Calculated properties

formula; symmetry; case; functional; remark; result; lab value
Nb₂WMo; C2/m; -; rVV10; -; "density of states within about 0.2 eV of the Fermi energy 0.721 states/eV per atom; avg. Fermi velocity vF 6.398 10⁵ m/s"; -
Mg₂ScPd₃; P4/mmm; -1.5% axial strain in the [110] direction; GGA-PBEsol; -; "density of states within about 0.2 eV of the Fermi energy 0.457 states/eV per atom; uniaxial stress (tension positive) -2.173 GPa"; -
CaRu₂Sb₂; I4/mmm; -; r²SCAN; -; "density of states within about 0.2 eV of the Fermi energy 0.329 states/eV per atom; Drude ħω_p (rms average over x, y and z) 3.618 eV; bare in-plane plasma frequency ωp,ab 3.211 eV; c-axis unscreened plasma energy 4.320 eV; bulk resistivity × MFP, directional mean 22.27 10⁻¹⁶ Ω m²; resistivity–mean free path product in the basal plane 26.87 10⁻¹⁶ Ω m²"; -
CaY₂Pt₃; P4/mmm; -; WC; -; density of states within about 0.2 eV of the Fermi energy 0.473 states/eV per atom; -
BaTiSe3; P4mm; -; WC; -; density of states within about 0.2 eV of the Fermi energy 0.253 states/eV per atom; -
W3Mo; Cmmm; -; r2SCAN+rVV10; -; "density of states within about 0.2 eV of the Fermi energy 0.441 states/eV per atom; avg. Fermi velocity vF 7.789 10⁵ m/s"; -
TaCr₂; Fd3̄m; -; LAK; -; density of states within about 0.2 eV of the Fermi energy 0.782 states/eV per atom; -
delafossite PtCoO₂; -; biaxial ε∥ = +2.4%, (0001) plane; SCAN; doubtful: the average over energy may be far from the value at the Fermi level itself, and can even change the other way; density of states within about 0.2 eV of the Fermi energy 0.112 states/eV per atom; -
DyTi₂Co₂; I4/mmm; +1.5% strain along [100], no Poisson relaxation; PBEsol+U+SOC; doubtful; density of states within about 0.2 eV of the Fermi energy 0.858 states/eV per atom; -
L21 ZrNi₂Al; -; -; r²SCAN; -; "density of states within about 0.2 eV of the Fermi energy 0.771 states/eV per atom; avg. Fermi velocity vF 3.482 10⁵ m/s; Drude ħω_p (rms average over x, y and z) 4.516 eV; bulk resistivity × MFP, directional mean 9.605 10⁻¹⁶ Ω m²"; -
LaFe₂C₂; I4/mmm; biaxial ε∥ = +1.5%, (001) plane; revTPSS; -; density of states within about 0.2 eV of the Fermi energy 0.662 states/eV per atom; -
Hg₂WMoN₄; P6̄m2; -; HSE06; -; density of states within about 0.2 eV of the Fermi energy 0.265 states/eV per atom; -
Hf₂GaGe₃; R3̄m; -; MS2; -; density of states within about 0.2 eV of the Fermi energy 0.621 states/eV per atom; -
TaZnPtNi; I4̄m2; -; LDA; -; "density of states within about 0.2 eV of the Fermi energy 0.649 states/eV per atom; avg. Fermi velocity vF 3.004 10⁵ m/s"; -
B19 TiAu; Pmma; +1% biaxial strain in the (001) plane; MS-PBEl; -; "density of states within about 0.2 eV of the Fermi energy 0.792 states/eV per atom; avg. Fermi velocity vF 3.469 10⁵ m/s; spin polarization near EF 13.86 %; highest spin magnetic moment among all atomic sites 0.849 μ_B; strain energy per atom 1.992 meV/atom; mean in-plane normal stress in the tension-positive convention 2.125 GPa"; unstrained TiAu (orthorhombic Pmma): ordered moment 0.15 μB (for Ti, neutron diffraction)
Ru₂RhAl₃; Cmmm; -; WC; -; density of states within about 0.2 eV of the Fermi energy 0.664 states/eV per atom; -